Simulation summary

## Al5GaN2P3As [Cm]
r2SCAN results
volume: 16.9 Å³/atom

## NiAg2Cu5 [Cm]
r2SCAN results
volume: 12.9 Å³/atom

## TiNi [Cmcm]
SevenNet-0 (machine-learned potential) results
volume: 13.7 Å³/atom
expt.: TiNi (P21/m): volume 13.64 Å³/atom (diffraction)

## RhAl₆Ge₂ [P-62m, #189]
PBEsol results
volume: 16.3 Å³/atom

## Rh₆NiPt [Cmmm, #65]
PET-OMat-S (machine-learned potential) results
volume: 13.9 Å³/atom

## Nb₄PdPt₃Ge₄ [Pm, #6]
r2SCAN results
volume: 16.0 Å³/atom

## MgNi6In5 [C2/m]
SevenNet-l3i5 (machine-learned potential) results
volume: 15.3 Å³/atom

## LaRu₂Al₂B [P4/mmm, #123]
OFR2 results
volume: 16.6 Å³/atom
expt.: volume 16.73 Å³/atom (295 K, diffraction)

## Nb₃Co₄Ge₄ [Immm, #71]
PBEsol results
volume: 13.6 Å³/atom

## Mg8In3 [C2/m]
r2SCAN results
volume: 22.3 Å³/atom

## WMo [P4/nmm, #129]
r2SCAN results
volume: 15.8 Å³/atom

## BaNi₂Ga₂ [I4/mmm, #139]
r2SCAN results
volume: 19.5 Å³/atom

## Ta₂VCo₃ [P6₃/mmc, #194]
r2SCAN results
volume: 12.9 Å³/atom

## Sr₄Sb₂O [I4mm, #107]
MACE-MPA-0 (machine-learned potential) results
remark: doubtful
volume: 31.0 Å³/atom

## Ba₃AsPO₂Se₆ [P3m1, #156]
HSE06 results
volume: 28.8 Å³/atom

## Zr3NbCu2 [P4/mmm]
r2SCAN results
volume: 18.4 Å³/atom

## ZrTiAg [I4mm, #107]
r2SCAN+SOC results
volume: 19.1 Å³/atom

## Zr₁₂Ag₂ZnGa [Fm-3, #202]
r2SCAN results
volume: 21.0 Å³/atom

## Mg2Ge2PSb2As [C2]
PBEsol+D3 results
volume: 26.8 Å³/atom

## Ni₃AgCo₂Sn₂ [Pm, #6]
r2SCAN results
remark: doubtful
volume: 13.8 Å³/atom

## Ta₅Cu [C2/m, #12]
PBEsol results
volume: 16.8 Å³/atom

## MoPt₂ [Immm, #71]
PET-MAD-S 1.6 (machine-learned potential) results
volume: 15.1 Å³/atom
expt.: volume 15.06 Å³/atom (diffraction)

## Y₂Se₃ [C2/c, #15]
PBEsol results
volume: 27.7 Å³/atom

## TiIr [Cmcm, #63]
SevenNet-l3i5 (machine-learned potential) results
volume: 15.2 Å³/atom
expt.: TiIr (P4/mmm): volume 14.74 Å³/atom (diffraction)

## Ba₄Zn₂Bi₃Sb [Cm, #8]
r2SCAN results
volume: 38.1 Å³/atom

## Li₂UF₈ [I4/mmm, #139]
LDA+U+SOC results
volume: 11.5 Å³/atom

## DyOF [R-3m, #166]
r2SCAN results
volume: 13.3 Å³/atom

## Ge₄P₅N₃ [R3, #146]
r2SCAN results
volume: 14.0 Å³/atom

## MgYPd₄Sn₂ [C2/m, #12]
SevenNet-0 (machine-learned potential) results
volume: 18.5 Å³/atom

## SrCoN₂ [Cmce, #64]
PET-OMat-S (machine-learned potential) results
volume: 14.1 Å³/atom

## Ti₃FeIr₂ [P4/mmm, #123]
r2SCAN+rVV10 results
volume: 14.1 Å³/atom

## CrFePt₆ [P4/mmm, #123]
PBEsol results
volume: 14.4 Å³/atom